We ran optB88-vdW on a sheet of ZrSnPtS6 (Cm) (2 layers) and found that its hole mass (harmonic mean over directions) is 0.379 m_e.
When the point defect Rh_Co (site 1 of 3) in UCo₃ (C2/m, #12) (1 out of 27) is calculated with PBEsol, the substitution energy is 0.02 eV.
We ran vdW-DF-cx on La5RuSe4 (I4/m) (remark: doubtful: it includes the strain energy of another functional's geometry) and found that its formation energy is -1.60 eV/atom.
We ran LDA on the (101) surface of La3Zn2 (I4/mmm) (11.0 Å film) and found that its work function is 3.38 eV.
When Mn₂RhSe₄ (P1, #1) is calculated with LDA, the density of states within about 0.4 eV of the Fermi level is 0.526 states/eV per atom, the spin polarisation near the Fermi level is -20.37 % and the largest spin moment on one atom is 3.828 μB.
We ran rev-vdW-DF2 on MgOsO₄ (010) (Cmmm, #65) (13.0 Å thick film) (remark: doubtful: it includes the strain energy of another functional's geometry) and found that its surface energy is 0.87 J/m2.
When a neutral N interstitial in La2Pt2Pd4B (I4/mmm) (36-atom cell, from the pure elements) is calculated with r2SCAN, the formation energy is -0.01 eV.
When a neutral H interstitial in RhNi (I41/amd) (36-atom cell) is calculated with r2SCAN+SOC, the density of states within about 0.4 eV of the Fermi level is 1.513 states/eV per atom.
When Nb3SeS (Cmcm) is calculated with r2SCAN+D3(BJ), the density is 7.011 g/cm³, the mean distance to the nearest neighbour is 2.586 Å, the lattice constant a is 4.739 Å, the lattice constant b is 16.40 Å, the lattice constant c is 4.750 Å and the mean distance from Se to its 5 nearest neighbours is 2.698 Å.
When V₃GaC₂ (P6₃/mmc, #194) is calculated with LDA, the density of states within about 0.4 eV of the Fermi level is 0.561 states/eV per atom.
We ran PBEsol+U on Cu₄C₄N₄SeS₃ (R3m, #160) (remark: doubtful: it includes the strain energy of another functional's geometry) and found that its energy of mixing from CuCNS and CuCNSe in the R3m structure is 1.395 meV/atom.
We ran LDA on Na₂CdGeO₄ (100) (I-4, #82) (12.8 Å thick film) and found that its electron affinity is 4.71 eV.
We ran PBEsol on the point defect V_Ni⁰ (site 4 of 4) in Ni₉CuSi₂ (P4/mmm, #123) (supercell size: 48 atoms) and found that its mean outward shift of the defect site's first shell of neighbours is -0.040 Å and its largest shift of a host atom is 0.143 Å.
We ran LDA on the point defect In_Sc in ScTe (P6₃/mmc, #194) (1 out of 16) and found that its density of states within about 0.4 eV of the Fermi level is 0.652 states/eV per atom.
We ran r2SCAN+SOC on the point defect V_F⁰ in ZnNbF₆ (P312, #149) (24-atom supercell, referenced to the pure elements) (remark: doubtful: it includes the strain energy of another functional's geometry) and found that its formation energy is 4.62 eV.
We ran r2SCAN+rVV10 on ScNiCu (100) (Cmcm, #63) (3.9 Å thick film) and found that its theoretical band gap is 0.00 eV.
We ran HISS on Sc₃Ag₂Ga₄ (001) (C2/m, #12) (21.8 Å thick film) (remark: doubtful: it includes the strain energy of another functional's geometry) and found that its surface energy is 1.17 J/m2.
When HoAgTe₂ (P-42₁m, #113) is calculated with r2SCAN, the volume is 29.8 Å³/atom.
When the (10-10) surface of Ra2SrPo3 (P-3m1) (13.1 Å film) is calculated with PBEsol (remark: doubtful: the cell's symmetry or starting geometry may have kept it from a lower structure), the ionization potential is 3.76 eV.
We ran PBEsol on a (10-10) film of Zr3CoNi2Al3 (about 12 Å thick (on the ordered crystal's own axes)) and found that its lattice constant a is 3.505 Å, its lattice constant b is 6.779 Å, its mean distance to the nearest neighbour is 2.506 Å and its height between the outermost atoms is 10.24 Å.
When beta-RuP4 (P-1) is calculated with PBEsol, the volume is 15.3 Å³/atom. When it is measured, the volume is 15.44 Å³/atom (diffraction).
We ran rVV10 on the point defect V_S⁰ (next to 3 Sb) in CrSb₃S₈ (R-3m, #166) (24-atom supercell, referenced to the pure elements) and found that its formation energy is 0.79 eV.
We ran HSE06 on the point defect V_K⁰ in CsKO (C2/m, #12) (supercell size: 36 atoms) and found that its theoretical widest gap near the Fermi level is 1.416 eV, its theoretical gap between filled and empty levels is 0.134 eV, its net spin moment of the cell is 1 μB and its largest spin moment on one atom is 0.436 μB.
When the point defect V_Hf⁰ (12-fold site) in Hf₂Zr₂O (P4/mmm, #123) (supercell size: 40 atoms) is calculated with PBEsol, the density of states within about 0.4 eV of the Fermi level is 0.839 states/eV per atom.